Simulation summary

r²SCAN+rVV10 predicts that B1 RbF has a density ρ of 3.98 g/cm^3, a decomposition energy (negative if stable) of -546 meV/atom and a cohesive energy of 3.78 eV per atom. In experiments on RbF (Fm-3m), the density is 3.843 g/cm³ (rock salt, polycrystal) and the cohesive energy is 169.8 kcal/mol, or 3.682 eV per atom.

DFT-r2SCAN predicts that orthorhombic K3TaO4 (#31) has a net spin moment of 0.0 μ_B/atom.

HSE06 with spin-orbit coupling where it matters, at 300 K predicts that orthorhombic BaPbS2 (#38) (carriers: holes) has a HSE06 density-of-states hole mass m_dh of 0.80 m₀.

DFT-r2SCAN gives tetragonal Li2TeO4 (#91) an atomic volume of 11 Å^3/atom. In experiments on Li2TeO4 (P4122), the volume is 10.82 Å³/atom (diffraction).

r²SCAN+rVV10 gives cubic Hg3Ge17 (#227) a density ρ of 6.77 g/cm^3, a decomposition energy (negative if stable) of 45 meV/atom and a cohesive energy of 3.52 eV per atom.

r²SCAN+rVV10 gives monoclinic IrIn31Sb32 (#5) a maximum local magnetic moment of 0.46 μ_B, a magnetic polarization J of 0.00 T, an unsigned degree of spin polarisation at E_F of 0.00 % and an energy by which FM order is favored over the best competing order of -21 meV per magnetic atom.

DFT-HSE06 gives orthorhombic TlAgCd2S4 (#17) a calculated direct band gap of 1.04 eV and a calculated E_gap with SO coupling of 1.04 eV.

DFT-r2SCAN predicts that Ba2Sc2O5 (P4/mmm) has a calculated direct band gap of 1.92 eV.

DFT-r2SCAN predicts that tetragonal Hf2Pt2AlSb (#115) has a bulk modulus K of 156 GPa.

r²SCAN, by a search for non-collinear orders predicts that hexagonal VPt3 (#194) has a total magnetic moment allowing for noncollinear order of 0.00 μB per formula unit.

DFT-r2SCAN predicts that a (100) slab of cubic Zr6Pd16In7 (#225) has a work function of 4.2 eV.

DFT-PBEsol gives rhombohedral TiTaIr3Pt3 (#166) a modulus of elasticity in shear of 172 GPa and an E of 436 GPa.

DFT-HSE06 predicts that AgWO4 (P-1) has a calculated energy gap of 1.5 eV.

DFT-r2SCAN gives interstitial H in IrIn3 (Cmcm) an E_bind (single H interstitial) of -0.29 eV, a V(host + one H atom) − V(host) of 6.1 Å3 and a net cell magnetic moment change ΔM for one added H atom of 0.00 μ_B.

DFT-PBEsol gives spinel GaV2O4 (Fd-3m) a bulk modulus K of 207 GPa.

r²SCAN+rVV10 predicts that tetragonal Ba4Bi2Se (#122) has a density ρ of 6.18 g/cm^3, a decomposition energy (negative if stable) of -3 meV/atom and a cohesive energy of 3.90 eV per atom.